rigid-ion Morse (force field) predicts that MgZn₂O₃ in P3̄m1 (ε_biax = +3% in the (0001) plane) has a cell volume per atom of 9.6 A^3/atom.
AM05 predicts that Cd₂SnS₂Te in Imm2 has a formation enthalpy of -0.39 eV atom⁻¹.
GW (G0W0@LDA) predicts that Mg3PSb in P3m1 (at 6 GPa) has a calculated lowest direct band-gap energy E_dir of 1.391 eV.
Experimentally, Fe (Im-3m) has a saturation moment per atom of 2.22 μB (magnetization). DFT-LDA predicts that bcc Fe in Im3̄m has a net spin moment of 2.05 μB/atom.
PET-OMat-S (machine-learned potential) gives a sheet of InS (+0.75% biaxial strain in its plane) a lowest zone-centre optic mode frequency (negative when imaginary) of 40.79 1/cm.
PET-OMat-S (machine-learned potential) predicts that La₅N₄Sb in C2/m ((010) plane strained biaxially by -1.5%, remaining dimensions unchanged) has a ΔE vs. the undeformed cell of 4.754 meV per atom and a direction-averaged in-plane stress σip (positive for tension) of -2.207 GPa.
GGA-PBEsol gives TiSn₂Si₃O₁₂ in P2 (ε_biax = -1% in the (100) plane) (remark: doubtful) a hole conductivity effective mass (directional harmonic mean) of 5.950 m0.
GGA-PBEsol gives TiNb₂N₃ in P4/mmm (shear strain of +1.12% between the [110] and [001] directions) (remark: doubtful: the cell may not be fully relaxed) a shortest Ti nearest-neighbour distance of 2.126 Å.
GGA-PBEsol gives fluorite-type CoSi2 in Fm-3m (-3% uniaxial strain along [111]) (remark: doubtful) a ΔE vs. the undeformed cell of 10.04 meV per atom.
vdW-DF2 gives HgPb₂Sn in Cm (remark: doubtful: it includes the strain energy of another functional's geometry) a formation enthalpy of 0.24 eV atom⁻¹.
GGA-PBE gives ordered Cu₂Sb₀.₅As₀.₅ in P4mm a cell volume per atom of 15.6 A^3/atom.
GGA-PBE predicts that a 2D sheet of BiSbSeTe₂ (in-plane εxx = εyy = +2%) has an average electron effective mass of 0.09 m0.
GGA-PBE gives HfTiTaN₃ in P3m1 a formation enthalpy of -1.41 eV atom⁻¹.
PBE+D3(BJ) gives Pd₃Bi₂AlBr₂ in I4̄m2 an electronic density of states near the Fermi level (within about 0.2 eV) of 0.320 states/eV per atom.
GGA-PBEsol predicts that TaVRe in Imma has a cell volume per atom of 15.3 A^3/atom.
SevenNet-0 (machine-learned potential) predicts that TaV₃N₄ in Pmm2 has a formation enthalpy of -0.99 eV atom⁻¹.
EAM (force field) gives AuZr₂ in I4/mmm (keeping the CuZr₂ lattice) (remark: doubtful: it relaxed to a cell whose proportions differ from the given one's by over 8%; without LO-TO splitting) a highest phonon wavenumber at q = 0 (without LO–TO splitting) of 236 1/cm.
As measured, NaCl (Fm-3m) has a band gap of 9.0 eV. GW (G0W0@PBE) predicts that B1 NaCl has a calculated energy band gap of 8.14 eV.
GGA-PBE predicts that YVN₂Br₂ in R3m (at 0.5 gigapascals) has a calculated lowest direct band-gap energy E_dir of 1.221 eV.
MACE-MPA-0 (machine-learned potential) predicts that ordered Hf₀.₃₇₅Zr₀.₆₂₅N in P6̄m2 (P6̄m2 site ordering, fraction of unlike pairs = 38%) has a lowest zone-centre optic mode frequency (negative when imaginary) of 51.34 1/cm.
GGA-PBE gives Cs2Zn2Cl3Br3 in P-6m2 (+2.4% biaxial strain in the (10-10) plane) a calculated energy band gap of 3.37 eV.
optB88-vdW gives PbHgTe₂ in R3̄m (remark: without LO-TO splitting) a highest phonon wavenumber at q = 0 (without LO–TO splitting) of 100 1/cm.
r2SCAN meta-GGA predicts that a 2D sheet of In₂Te₂S has a calculated energy band gap of 0.00 eV.
GGA-PBE gives Ba₂TiRuO₆ in P4/mmm (ε_biax = +1.5% in the (100) plane) (remark: doubtful) a largest local spin magnetic moment μ_spin of 0.439 Bohr magnetons.
HSE06@PBE gives YInGaN₃ in C2/m (at 6 gigapascals) a calculated energy band gap of 1.76 eV.
CHGNet 0.3.0 (machine-learned potential) predicts that PbTiO₂S in Amm2 has a cell volume per atom of 16.8 A^3/atom.
GGA-PBE predicts that Li₄YTaO₆ in C2 has an average electron effective mass of 0.85 m0.
GGA-PBEsol predicts that Li₄AlTaO₆ in Amm2 (ε_biax = -3% in the (100) plane) has a cell volume per atom of 10.1 A^3/atom.
PBE+D4 gives Ga5AlN2P4 in Cm an average electron effective mass of 0.12 m0.
GLLB-SC gives Hf₃GeSi₂N₈ in Pm an average electron effective mass of 0.43 m0.
MEAM (force field) predicts that Co4NiAl5 in P4/m has a cell volume per atom of 11.8 A^3/atom.
MACE-MPA-0 (machine-learned potential) gives HfMo5N6 in P-31m a cell volume per atom of 10.3 A^3/atom.